First-principles data

With r²SCAN, we obtain for In<sub>2</sub>NiCa (041) (#63) (ISPIN = 1) a WF of 3.49 eV.
Calculations on AuBaO<sub>2</sub> (#12) with HSE yield a Young's modulus calculated with HSE06 of 76 GPa, a G<sub>HSE06</sub> of 28 GPa and a bulk modulus of 80.1 GPa.
Measurements on AlFe2B2 (Cmmm) find a band gap of 0 eV (metallic, no gap). With r²SCAN, we obtain for AlFe<sub>2</sub>B<sub>2</sub> MAB phase a calculated band-gap energy of 0.00 eV.
Calculations on the (210) surface of BaTeS3 (Pnma) with r2SCAN+rVV10 yield an E<sub>surf</sub> of 0.37 J/m2.
With HSE, we obtain for Sn<sub>4</sub>AuRb<sub>3</sub> (#59) a calculated minimum vertical gap between the valence and conduction bands of 1.21 eV and a calculated E<sub>g</sub> (with SOC) of 0.95 eV.
As measured, MnMoO4 (C2/m) has a density of 4.05 g/cm³. Calculations on α-manganese molybdate with r2SCANh yield a calculated minimum vertical gap between the valence and conduction bands of 3.10 eV, a ρ<sub>calc</sub> of 4.19 g/cm3 and an energy relative to competing phases of 11 meV per atom.
Calculations on TaZr<sub>2</sub>Te<sub>6</sub> (#12) with r²SCAN yield a ΔE<sub>f</sub> of -0.82 eV per atom.
Calculations on BiTlNa<sub>2</sub> (#225) with a learned potential, harmonic, on a structure that the potential relaxed and DFT didn't yield a minimum optical mode frequency at Γ from a machine-learning force field (MLFF, imaginary modes negative) of 26 cm⁻¹, a highest Γ-point phonon frequency without LO-TO splitting (machine-learning potential) of 160 cm⁻¹, a lowest phonon frequency at cell-doubling wavevectors from a machine-learning potential (negative if imaginary) of -28 cm⁻¹, an imaginary soft-mode frequency from an ML potential (most negative value, 0 if none) of -28 cm⁻¹ and a highest phonon frequency from a machine-learned interatomic potential of 171 cm⁻¹.
Calculations on Mg<sub>2</sub>Ge<sub>3</sub>O<sub>8</sub> (#186) with HSE yield a calculated minimum vertical gap between the valence and conduction bands of 4.83 eV.
With a test of r2SCAN's magnetic order (no splitting calculated), we obtain for Gd3BiO3 (C2/m) (remark: not an altermagnet) an average altermagnetic spin splitting (HSE06) of 0.000 eV.
Measurements on LaNi2Al3 (Cmcm) find a volume of 17.06 Å³/atom (diffraction). Calculations on LaNi2Al3 (Cmcm) with r²SCAN yield a volume of 16.8 Å^3/atom.
With r²SCAN, we obtain for the (02-21) surface of Ba3SrSn2O6 (P-3m1) (remark: perhaps lowered by a distortion) an E<sub>surf</sub> of 0.68 J/m2.
With r²SCAN, we obtain for Al<sub>2</sub>ZnMo (112) (#139) a WF of 4.46 eV.
In experiments on BaBrF (P4/nmm), the optical gap is 7.6 eV (excitation spectrum threshold). Calculations on PbFCl-type barium fluorobromide with r²SCAN yield a calculated minimum vertical gap between the valence and conduction bands of 5.41 eV.
In experiments on CuTi2S4 (Fd-3m), the volume is 17.89 Å³/atom (293 K, diffraction). With r²SCAN, we obtain for thiospinel CuTi2S4 (Fd-3m) a volume of 17.8 Å^3/atom.
With HSE06 with spin-orbit coupling, we obtain for PdAg<sub>2</sub>O<sub>2</sub> (#71) a difference between the direct and fundamental band gaps (HSE06+SOC) of 1.15 eV and a HSE06 band gap reduction due to spin-orbit coupling of 0.02 eV.